PBEsol gives rocksalt zinc oxide a density of 6.923 g/cm³, a mean distance to the nearest neighbour of 2.137 Å, a lattice constant a of 4.274 Å and a shortest distance from Zn to another atom of 2.137 Å. Experimentally, ZnO (Fm-3m) has a density of 6.91 g/cm³ (rock salt) and a = 4.28 Å (rock-salt (NaCl), metastable, retained after pressure release, energy-dispersive X-ray diffraction).

PBEsol predicts that A15 Ta3Sb has a density of 15.35 g/cm³, a mean distance to the nearest neighbour of 2.697 Å, a lattice constant a of 5.239 Å and a mean distance from the Ta site to its 14 nearest neighbours of 3.044 Å. In experiments on Ta3Sb (Pm-3n), a = 5.274 Å (295 K, powder XRD).

PBEsol predicts that rock-salt CaSe (Fm-3m) (+2% biaxial strain in the (001) plane) has a density of 3.786 g/cm³, a mean distance to the nearest neighbour of 2.915 Å, a shortest distance from Ca to its first shell of neighbours of 2.915 Å, a longest distance from Ca to its first shell of neighbours of 2.992 Å and a strain normal to the (001) plane of -0.625 %. In experiments on unstrained CaSe (Fm-3m), the density is 3.82 g/cm³.

PBEsol gives Al4P3As (P-4m2) a density of 2.718 g/cm³, a mean distance to the nearest neighbour of 2.384 Å, a lattice constant a of 3.908 Å, a lattice constant c of 11.03 Å and a mean distance from the Al site to its 4 nearest neighbours of 2.392 Å.

PBEsol gives cubic AgAl3 (Pm-3m, No. 221) a density of 4.777 g/cm³, a mean distance to the nearest neighbour of 2.852 Å, a lattice constant a of 4.034 Å and a mean distance from the Ag site to its 12 nearest neighbours of 2.852 Å.

PBEsol predicts that hexagonal CaCu5 (P6/mmm, No. 191) has a density of 6.806 g/cm³, a mean distance to the nearest neighbour of 2.539 Å, a lattice constant a of 5.029 Å, a lattice constant c of 3.986 Å and a mean distance from the Ca site to its 18 nearest neighbours of 3.107 Å. As measured, it has a = 5.082, c = 4.078 Å (CaCu5 type).

PBEsol predicts that AlB2-type ZrB2 (P6/mmm) has a density of 6.191 g/cm³, a mean distance to the nearest neighbour of 2.058 Å, a lattice constant a of 3.157 Å, a lattice constant c of 3.508 Å and a mean distance from the Zr site to its 12 nearest neighbours of 2.529 Å. In the lab, it shows a density of 6.11 g/cm³ (theoretical density) and a = 3.171, c = 3.527 Å (C32, 65.3 at% B).

PBEsol gives Ta3InC (Pm-3m) a density of 13.93 g/cm³, a mean distance to the nearest neighbour of 2.331 Å, a lattice constant a of 4.306 Å and a mean distance from the Ta site to its 2 nearest neighbours of 2.153 Å.

PBEsol predicts that rhombohedral GaScAl2N4 (R-3m, No. 166) has a density of 5.008 g/cm³, a mean distance to the nearest neighbour of 2.082 Å, a lattice constant a of 2.979 Å, a lattice constant c of 29.07 Å and a mean distance from the Ga site to its 6 nearest neighbours of 2.120 Å.

PBEsol gives B1 magnesium oxide a density of 3.588 g/cm³, a mean distance to the nearest neighbour of 2.105 Å, a lattice constant a of 4.210 Å and a mean distance from the O site to its 6 nearest neighbours of 2.105 Å. In the lab, MgO (Fm-3m) shows a density of 3.58 g/cm³ (periclase, 298 K) and a = 4.213 Å (face-centred cubic).

PBEsol gives NiAs-type nickel bismuthide (P63/mmc, No. 194) a density of 11.78 g/cm³, a mean distance to the nearest neighbour of 2.642 Å, a lattice constant a of 4.107 Å, a lattice constant c of 5.168 Å and a mean distance from the Bi site to its 6 nearest neighbours of 2.700 Å. Experiment gives it a = 4.078, c = 5.371 Å (NiAs type).

PBEsol predicts that tetragonal ordered Sn0.5Si0.5O2 (I-4, No. 82) has a density of 3.265 g/cm³, a mean distance to the nearest neighbour of 1.686 Å, a lattice constant a of 5.260 Å, a lattice constant c of 7.750 Å and a mean distance from the Sn site to its 4 nearest neighbours of 1.942 Å.

PBEsol gives trigonal Nb2B (P-3m1, No. 164) a density of 7.581 g/cm³, a mean distance to the nearest neighbour of 2.243 Å, a lattice constant a of 3.159 Å, a lattice constant c of 4.983 Å and a mean distance from the B site to its 6 nearest neighbours of 2.243 Å.

PBEsol gives rhombohedral CaCAs2 (R-3m, No. 166) a density of 2.859 g/cm³, a mean distance to the nearest neighbour of 2.079 Å, a lattice constant a of 4.767 Å, a lattice constant c of 17.88 Å and a mean distance from the As site to its first shell of neighbours of 1.770 Å.

PBEsol predicts that ThCr2Si2-type LaIr2Si2 has a density of 11.16 g/cm³, a mean distance to the nearest neighbour of 2.564 Å, a lattice constant a of 4.104 Å, a lattice constant c of 10.24 Å and a mean distance from the Ir site to its 4 nearest neighbours of 2.411 Å. In the lab, it shows a = 4.094, c = 10.248 Å (diffraction).

r2SCAN predicts that MgCu2S2 (I4/mmm) has a density of 4.615 g/cm³, a mean distance to the nearest neighbour of 2.503 Å, a lattice constant a of 3.507 Å, a lattice constant c of 12.61 Å and a mean distance from the Mg site to its 8 nearest neighbours of 2.904 Å.

PBEsol gives cubic yttrium phosphide (YP) (Fm-3m, No. 225) a density of 4.527 g/cm³, a mean distance to the nearest neighbour of 2.801 Å, a lattice constant a of 5.603 Å and a mean distance from the P site to its 6 nearest neighbours of 2.801 Å. Experimentally, it has a density of 4.388 g/cm³ (X-ray) and a = 5.652 Å (diffraction).

PBEsol predicts that tetragonal Na2In (I4/mcm, No. 140) has a density of 2.865 g/cm³, a mean distance to the nearest neighbour of 3.191 Å, a lattice constant a of 7.945 Å, a lattice constant c of 5.905 Å and a mean distance from the In site to its 10 nearest neighbours of 3.239 Å.

PBEsol predicts that orthorhombic NbW (Cmme, No. 67) has a density of 13.94 g/cm³, a mean distance to the nearest neighbour of 2.733 Å, a lattice constant a of 3.199 Å, a lattice constant b of 4.527 Å, a lattice constant c of 9.105 Å and a mean distance from the W site to its 14 nearest neighbours of 2.937 Å.

PBEsol gives zinc-blende CdTe (F-43m) (+2.4% uniaxial strain along [110]) a density of 5.785 g/cm³, a mean distance to the nearest neighbour of 2.813 Å, a shortest distance from Cd to its first shell of neighbours of 2.813 Å, a longest distance from Cd to its first shell of neighbours of 2.824 Å and a mean transverse strain of -0.832 %. When unstrained CdTe (cubic, F-43m) is measured, the density is 5.86 g/cm³.

r2SCAN predicts that tetragonal strontium carbide (I4/mmm, No. 139) has a density of 3.231 g/cm³, a mean distance to the nearest neighbour of 1.763 Å, a lattice constant a of 4.104 Å, a lattice constant c of 6.812 Å and a mean distance from the Sr site to its 10 nearest neighbours of 2.931 Å. As measured, it has a density of 3.2 g/cm³ (tetragonal) and a = 4.12, c = 6.69 Å (C11).

r2SCAN gives monoclinic Cu3La2AlO6 (C2/m, No. 12) a density of 5.490 g/cm³, a mean distance to the nearest neighbour of 1.930 Å, a lattice constant a of 6.041 Å, a lattice constant b of 10.54 Å, a lattice constant c of 5.995 Å and a β of the conventional cell of 110.3 °.

r2SCAN gives tetragonal SrCu2Ge2 (I4/mmm, No. 139) a density of 6.485 g/cm³, a mean distance to the nearest neighbour of 2.629 Å, a lattice constant a of 4.251 Å, a lattice constant c of 10.20 Å and a mean distance from the Ge site to its 4 nearest neighbours of 2.467 Å. Experimentally, SrCu2Ge2 (I4/mmm) has a = 4.28, c = 10.31 Å.

PBEsol gives Li8Se3S (Pm-3m) a density of 2.658 g/cm³, a mean distance to the nearest neighbour of 2.513 Å, a lattice constant a of 5.875 Å, a mean distance from S to its 8 nearest neighbours of 2.498 Å and a mean distance from Se to its 8 nearest neighbours of 2.560 Å.